With DFT-HSE06, we obtain for B1 Ga3 In2 P6 (Pmm2, orthorhombic) a calculated E_g of 1.09 eV.
Calculations on Ba1 In2 Se2 Te2 (Cccm, orthorhombic) with DFT-HSE06 yield a calculated E_g of 2.31 eV.
Calculations on Al5 Co4 Ta1 (P4/mmm, tetragonal) with DFT (LDA) yield a calculated E_g of 0.00 eV.
With PBEsol+D3(BJ), we obtain for Na1 Sb1 Te2 (R-3m, rhombohedral) a calculated E_g of 0.65 eV. In the lab, Na1 Sb1 Te2 (alloy, Fm-3m) shows a band gap of 0.47 eV.
Calculations on Al1 In1 Mg1 O4 (R3m, rhombohedral) (uniaxially strained by +1% along [0001]) with DFT-r2SCAN yield a calculated E_g of 3.26 eV.
Calculations on Al2 Se3 (Cc, monoclinic) (+2% equibiaxial strain in (001), other strain components zero) with DFT-HSE06 yield a calculated E_g of 2.85 eV. Measurements on unstrained Al2 Se3 (α, monoclinic, Cc) find a band gap of 3.1 eV.
With DFT-HSE06, we obtain for Cu2 Ge1 Mg1 Se3 Te1 (Cm, monoclinic) a calculated E_g of 1.14 eV.
With PBEsol+DMFT, we obtain for Hf1 Mo2 Si6 (C222, orthorhombic) a calculated E_g of 0.00 eV.
With DFT-HSE06, we obtain for Ag2 F4 Zn1 (I-4, tetragonal) a calculated E_g of 3.31 eV.
Calculations on Al1 Au3 Zr2 (P4/mmm, tetragonal) with DFT-r2SCAN yield a calculated E_g of 0.00 eV.
With LDA+SOC, we obtain for TaO2 (P-3m1) a calculated E_g of 0.00 eV. As measured, TaO2 (P42/mnm) has a band gap of 0.3 eV (film, spectroscopic ellipsometry).
Calculations on Cd2 Pb1 S2 Se2 (Fmm2, orthorhombic) with DFT-PBEsol yield a calculated E_g of 0.23 eV.
With HISS, we obtain for Al4 Fe1 Ir6 Mn1 (C2/m, monoclinic) a calculated E_g of 0.00 eV.
Calculations on Al1 C1 Zr2 (R-3m, rhombohedral) with DFT-HSE06 yield a calculated E_g of 0.00 eV.
With r²SCAN+D3(BJ), we obtain for Cl4 Pb1 (C2/c, monoclinic) (P = 1.5 GPa) a calculated E_g of 1.88 eV.
With r²SCAN0, we obtain for Be1 Cu2 S3 Se1 Sn1 (P1, triclinic) (P = 20 GPa) a calculated E_g of 3.07 eV.
With SCAN0, we obtain for GaAlPSb (Pmm2) (+3% biaxial strain in the (010) plane, other dimensions held) a calculated E_g of 1.33 eV.
Calculations on B1 Li1 O2 (Cc, monoclinic) with DFT (LDA) yield a calculated E_g of 5.00 eV. Experiment gives B1 Li1 O2 (P21/c) an optical gap of 7.56 eV (vacuum-UV transmission cutoff).
Calculations on Li4 N2 Zn1 (R-3m, rhombohedral) with DD-r²SCANH yield a calculated E_g of 2.69 eV.
Calculations on ZrScRh10 (C2/m) (-2.25% uniaxial strain along [100], other dimensions held) with HISS yield a calculated E_g of 0.00 eV.
With DFT-PBEsol, we obtain for Mg2Pd3Sb (P-3m1) (+2.4% biaxial strain in the (0001) plane, other dimensions held) a calculated E_g of 0.00 eV.
Calculations on NaAlS2 (P-4m2) with r²SCANh yield a calculated E_g of 3.66 eV.
Calculations on ZrNb2W3 (P4/mmm) (on the lattice of MoNb2W3) with HISS yield a calculated E_g of 0.00 eV.
With rVV10, we obtain for Br6 Cs1 Tl1 Zr1 (R3, rhombohedral) a calculated E_g of 2.51 eV.